AlB2As3 (space group P-3m1, No. 164) (under 4.5 GPa pressure) was studied in PBE+D3(BJ), where its N(E) within ~0.4 eV of E_F equals 0.334 states/eV per atom.
HfSSe (space group C2/m, No. 12) was studied in PET-OMat-S+D3(BJ) (machine-learned potential), where its volume per atom equals 23.1 Å^3/atom.
Within PBEsol, Nb2CGa MAX phase (space group P63/mmc, No. 194) is found to have a volume per atom of 14.2 Å^3/atom.
BaI2 (space group R-3m, No. 166) was studied in optB88-vdW, where its lowest optical-branch frequency at the BZ center (negative for an imaginary mode) equals 26.64 cm⁻¹.
cubic Nb3Sn was studied in PBEsol, where its volume per atom equals 18.2 Å^3/atom. In the lab, it shows a volume of 18.42 Å³/atom (diffraction).
ordered Zr0.75Hf0.25O2 (space group P-4m2, No. 115) (ε_biax = +0.75% in the (001) plane) was studied in PBEsol, where its ΔE vs. the undeformed cell equals 1.987 meV atom⁻¹ and its average in-plane stress (tensile positive) equals 4.245 GPa.
AgCu4 (space group C2/m) (+1% biaxial strain in the (100) plane) was studied in MACE-MPA-0 (machine-learned potential), where its ΔE vs. the undeformed cell equals 0.711 meV atom⁻¹ and its average in-plane stress (tensile positive) equals 0.742 GPa.
Within PBE0, ordered In0.5Al0.5N (space group P3m1, No. 156) (+1.5% uniaxial deformation along [0001]) is found to have a theoretical E_g^dir of 2.631 eV. Measurements on In0.5Al0.5N (alloy, wurtzite, P63mc) find an optical gap of 2.56 eV (film, sputtered on sapphire, degenerate n-type 10^20-10^21 cm-3, Burstein-Moss shifted).
Within GLLB-SC, Tl2TeCl6 (space group Fm-3m, No. 225) (-1% uniaxial deformation along [001]) is found to have an electron band mass of 0.50 m0.
Within PBE, La2CuMn3Ge4 (space group P-4m2, No. 115) is found to have a volume per atom of 19.0 Å^3/atom.
Within LAK, MgCo6P4 (space group P-6m2) (-1% uniaxial strain along [0001]) is found to have a N(E) within ~0.4 eV of E_F of 0.571 states/eV per atom, a ΔE vs. the undeformed cell of 0.653 meV atom⁻¹ and an axial stress under uniaxial loading (tensile positive) of -2.142 GPa.
Within PBE+U, Ag2CrGeO5 (space group P4/nmm, No. 129) is found to have a maximum spin magnetic moment on a single atom of 2.740 μ_B.